DFT results

Task: estimate the PET-OMat-S+D3(BJ) (machine-learned potential) result for Bi₂Sb₂S₃Se₃ (R3m) (at a pressure of 4 GPa).
Answer: volume 24 Å³ per atom

Q: What does PBEsol give for Nb₂ZrSiO₈ (Pmm2)?
A: The volume is 10 Å³ per atom.

Q: What does AM05 give for Se (P3121)?
A: The volume is 26 Å³ per atom.
In experiments on it, the volume is 26.10 Å³/atom (diffraction).

Q: What does r2SCAN give for wurtzite CdSe (P63mc)?
A: The volume is 29 Å³ per atom.
Experimentally, CdSe (P63mc) has a volume of 28.05 Å³/atom (diffraction).

Q: What does vdW-DF give for RuNi₂Ge (Fm3̄m)?
A: The volume is 13 Å³ per atom.

Q: What does PBEsol give for B₂NP (P4̄m2)?
A: The volume is 9 Å³ per atom.

Task: estimate the LDA result for CuAu-I ordered In₀.₅Ga₀.₅As.
Answer: volume 25 Å³ per atom

Q: What does r2SCAN give for Ru₂FeV (Fm3̄m)?
A: The volume is 13 Å³ per atom.

Q: What does SCAN give for SiGe5Sb8 (Pm)?
A: The volume is 31 Å³ per atom.

Q: What does PW91 give for WC-type VN (P-6m2)?
A: The volume is 9 Å³ per atom.
As measured, VN (Fm-3m) has a volume of 8.79 Å³/atom (diffraction).

Q: What does PET-OMAD-S+D3(BJ) (machine-learned potential) give for AlB7N8 (P-6m2) (at 1 GPa)?
A: The volume is 10 Å³ per atom.

Q: What does PBE+D3(BJ) give for 1T-tantalum diselenide?
A: The volume is 21 Å³ per atom.
Experimentally, TaSe2 (P63/mmc) has a volume of 21.58 Å³/atom (diffraction).

Task: estimate the PBEsol result for ordered Ge₁.₅Si₁.₅N₄ (P6̄) ((0001) biaxial strain, ε = +1.2%).
Answer: volume 12 Å³ per atom

Task: estimate the MS2 result for rock-salt NaCl (Fm-3m).
Answer: volume 22 Å³ per atom
In experiments on it, the volume is 22.19 Å³/atom (diffraction).

Q: What does PBE give for HfTaC2 (P4/mmm)?
A: The volume is 12 Å³ per atom.

Q: What does PBE+D3(BJ) give for PbSiP2 (P3m1)?
A: The volume is 25 Å³ per atom.

Task: estimate the MACE-MPA-0 (machine-learned potential) result for MnFePdNi₅ (P4/mmm).
Answer: volume 12 Å³ per atom

Q: What does PBE give for ordered Ga₀.₇₅Al₀.₂₅As (Pm)?
A: The volume is 24 Å³ per atom.

Q: What does PBEsol give for beta-bismuth trifluoride ((001) biaxial strain, ε = +2%)?
A: The volume is 14 Å³ per atom.
In the lab, unstrained BiF3 (Fm-3m) shows a volume of 12.10 Å³/atom (295 K, diffraction).

Q: What does PBEsol give for HgBe₄Te₅ (I4̄)?
A: The volume is 24 Å³ per atom.

Q: What does LDA give for TaSi₅C₆ (P3m1)?
A: The volume is 11 Å³ per atom.

Q: What does EAM (force field) give for Ti3Al (P63/mmc)?
A: The volume is 17 Å³ per atom.
Measurements on it find a volume of 16.72 Å³/atom (300 K, diffraction).

Task: estimate the PBEsol result for ordered Zr₀.₂₅Ti₀.₇₅O₂ (P2) (at a pressure of 10 GPa).
Answer: volume 10 Å³ per atom

Q: What does PET-OMAD-S (machine-learned potential) give for ordered PtGe₀.₂₅Si₀.₇₅ (Pm)?
A: The volume is 15 Å³ per atom.

Task: estimate the PET-OMAD-S (machine-learned potential) result for MgCuPCl (Pmm2) (at a pressure of 1.5 GPa).
Answer: volume 20 Å³ per atom

Q: What does PBEsol give for Ni₇Al₂Ge₂ (P6̄m2) ((0001) biaxial strain, ε = -0.75%)?
A: The volume is 12 Å³ per atom.

Task: estimate the PET-OMat-S (machine-learned potential) result for antiperovskite Sc₃InB (at a pressure of 6 GPa).
Answer: volume 19 Å³ per atom
Experiment gives Sc3InB (Pm-3m) at ambient pressure a volume of 18.96 Å³/atom (diffraction).

Task: estimate the MACE-MPA-0 (machine-learned potential) result for Pt2Si (P-62m) (-2.4% biaxial strain in the (0001) plane).
Answer: volume 15 Å³ per atom
As measured, unstrained Pt2Si (I4/mmm) has a volume of 15.49 Å³/atom (diffraction).

Q: What does revPBE+D3 give for GaInPSb (R3m) (+0.8% axial strain in the [0001] direction)?
A: The volume is 28 Å³ per atom.

Task: estimate the r2SCAN result for YSc₂InN₄ (P2/m) ((001) biaxial strain, ε = +1.2%).
Answer: volume 13 Å³ per atom

Task: estimate the PBE result for ordered InP₀.₇₅As₀.₂₅ (R3̄m).
Answer: volume 22 Å³ per atom

Q: What does PBEsol give for TaWSi₂ (R3̄m)?
A: The volume is 16 Å³ per atom.